{"formula": "AlNi2Mo", "sg": "P4/mmm", "case": "shear strain of +4.5% between the [110] and [001] directions", "xc": "DFT-HSE06", "N(E) within ~0.2 eV of EF [states/eV per atom]": 0.597, "⟨vF⟩ [10⁵ m/s]": 4.511, "E_strained − E_unstrained [meV per atom]": 11.27, "shear stress component [GPa]": 6.651}
{"formula": "InLaC", "sg": "P4/nmm", "case": "fixed LaInO cell", "xc": "DFT-HSE06", "theoretical bandgap [eV]": 0.0}
{"formula": "CsNaCdTe2", "sg": "I-4m2", "xc": "DFT-r2SCAN", "me* [m_0]": 0.20}
{"formula": "CsMgN3O6", "sg": "R3", "xc": "DFT-PBEsol", "remark": "doubtful", "reciprocal of the direction-averaged inverse hole effective mass [m_0]": 4.054}
{"formula": "SrCa2Au3", "sg": "P4/mmm", "xc": "DFT-r2SCAN", "e-ph resistivity at room temperature (I ∥ ab) [μΩ cm]": 12.46, "c-axis ρe-ph at room temperature [μΩ cm]": 15.92, "EPC constant λ": 0.376, "electron mean free path at room temperature [nm]": 8.518}
{"formula": "marcasite-type RuAs2", "sg": "Pnnm", "case": "[001] axis strained uniaxially by +2%", "xc": "DFT-PBEsol", "lowest zone-center optical phonon frequency (negative if imaginary) [cm^-1]": 128.3, "average κL at room temperature [W/m-K]": 34.86, "orientation-averaged phonon thermal conductivity at room temperature for isotopically pure material [W/m-K]": 37.32, "expt.": "unstrained RuAs2 (Pnnm): thermal conductivity 16 W/(m K) (polycrystal, 295 K, laser flash)"}
{"formula": "CdZnSr4P2As2", "sg": "Pm", "xc": "r2SCAN+D3(BJ)", "reciprocal of the direction-averaged inverse hole effective mass [m_0]": 0.207, "highest zone-center phonon frequency of the computed cell [cm^-1]": 353.6}
{"formula": "InSn2Au3", "sg": "P-6m2", "xc": "HSEsol", "N(E) within ~0.2 eV of EF [states/eV per atom]": 0.275}
{"formula": "Hf3As4", "sg": "I-43d", "xc": "SG4", "atomic volume [Å³/atom]": 18}
{"formula": "Co5Mo", "sg": "P-62m", "xc": "DFT-PBEsol", "lowest zone-center optical phonon frequency (negative if imaginary) [cm^-1]": 177.2}
{"formula": "Ti2TaSn", "sg": "Ama2", "xc": "WC", "remark": "doubtful: it includes the strain energy of another functional's geometry", "formation energy [eV per atom]": -0.2}
{"formula": "Ge4C", "sg": "R3m", "case": "biaxial ε∥ = +2%, (0001) plane", "xc": "DFT-HSE06", "N(E) within ~0.2 eV of EF [states/eV per atom]": 0.065, "E_strained − E_unstrained [meV per atom]": 9.055, "mean in-plane stress (negative in compression) [GPa]": 3.798}
{"formula": "Mo2W2GeSi7", "sg": "P4mm", "xc": "DFT-r2SCAN", "N(E) within ~0.4 eV of EF [states/eV per atom]": 0.098}
{"formula": "Hg4Si3GeSe4", "sg": "Cm", "xc": "DFT-PBEsol", "formation energy [eV per atom]": 0.0}
{"formula": "AgInSe2", "sg": "R-3m", "case": "+0.75% uniaxial strain along [1-100]", "xc": "DFT-r2SCAN", "atomic volume [Å³/atom]": 23, "expt.": "unstrained AgInSe2 (I-42d): volume 27.27 Å³/atom (diffraction)"}
{"formula": "Ga4TeS3", "sg": "P3m1", "xc": "ωB97X", "theoretical minimum direct energy gap [eV]": 5.175}